La4RuCu2Au (space group Pmm2)
functional: r2SCAN meta-GGA
heat of formation: -0.37 eV/atom

monoclinic Li₃PTe₂Se₂ (space group Pc, #7)
functional: SOGGA
heat of formation: -0.54 eV/atom

monoclinic V₅Se₂S₂ (space group C2/m, #12)
functional: RPA@r²SCAN
heat of formation: -0.91 eV/atom

K2RuCl4Br2 (space group I4/mmm)
functional: DFT (PBEsol)
heat of formation: -1.21 eV/atom

Cu2CdGeSeTe3 (space group Cm)
functional: r2SCAN meta-GGA
heat of formation: -0.27 eV/atom

beta-B₃Si
functional: r²SCAN+rVV10
heat of formation: -0.04 eV/atom

monoclinic Hf₂ZrTiO₂ (hafnium zirconium titanium oxide) (space group C2/m, #12)
functional: DFT (PBEsol)
heat of formation: -1.83 eV/atom

tetragonal Y₅Bi₄S (yttrium bismuth sulfide) (space group I4/m, #87)
functional: PET-OMat-S (machine-learned potential)
heat of formation: -1.06 eV/atom

rhombohedral Sc₂In₂GaN₅ (scandium indium gallium nitride) (space group R3m, #160)
functional: r2SCAN meta-GGA
heat of formation: -0.87 eV/atom

monoclinic Zr₂IrP (zirconium iridium phosphide) (space group P2₁/m, #11)
functional: DFT (PBEsol)
heat of formation: -1.12 eV/atom

orthorhombic Sc-Hf-Ni compound ScHfNi (space group Pnma, #62)
functional: r2SCAN meta-GGA
heat of formation: -0.38 eV/atom

monoclinic RbGeF₂Cl (space group P2₁/m, #11)
functional: optB88-vdW
remark: doubtful: it includes the strain energy of another functional's geometry
heat of formation: -2.28 eV/atom

monoclinic CsLi₃Ta₂Nb₂S₁₂ (space group C2/m, #12)
functional: SCAN
remark: doubtful: it includes the strain energy of another functional's geometry
heat of formation: -1.11 eV/atom

Si3CN4 (space group Pm)
functional: vdW-DF3-opt1
remark: doubtful: it includes the strain energy of another functional's geometry
heat of formation: -0.52 eV/atom

Cd2Pt2SiGe (space group Pmc21)
functional: r2SCAN meta-GGA
heat of formation: -0.36 eV/atom

orthorhombic Ti-Sn compound Ti₃Sn (space group Cmcm, #63)
functional: PET-OMAD-S (machine-learned potential)
heat of formation: -0.35 eV/atom

monoclinic Sn₄Hg₂SeS₂Te₃ (space group Pm, #6)
functional: DFT (PBEsol)
heat of formation: -0.27 eV/atom

CdO (space group Fm-3m)
functional: rev-vdW-DF2
heat of formation: -1.18 eV/atom
expt.: formation enthalpy = -61.7 kcal/mol (monteponite, 298 K)

tetragonal Hf-Mn-Ir compound Hf₃MnIr₂ (space group P4/mmm, #123)
functional: mBEEF
remark: doubtful: it includes the strain energy of another functional's geometry
heat of formation: -0.73 eV/atom

hexagonal Ti₂Ge (titanium germanide) (space group P6₃/mmc, #194)
functional: r²SCAN+D3(BJ)+SOC
heat of formation: -0.66 eV/atom

monoclinic Au₄In₄Te₇Se (space group Cm, #8)
functional: r2SCAN meta-GGA
heat of formation: -0.35 eV/atom

monoclinic Sc₄BBrCl₄ (space group C2/m, #12)
functional: r2SCAN meta-GGA
heat of formation: -1.87 eV/atom

rhombohedral BaMoF₆ (barium molybdenum fluoride) (space group R-3m, #166)
functional: r²SCAN+D3(BJ)-ATM
heat of formation: -3.32 eV/atom

rhombohedral KNbO3 (space group R3m)
functional: HSE06 hybrid DFT
heat of formation: -2.65 eV/atom
expt.: KNbO3 (orthorhombic perovskite, Amm2): formation enthalpy = -1336 kJ/mol (powder, 298 K, oxide melt solution calorimetry with thermochemical cycle)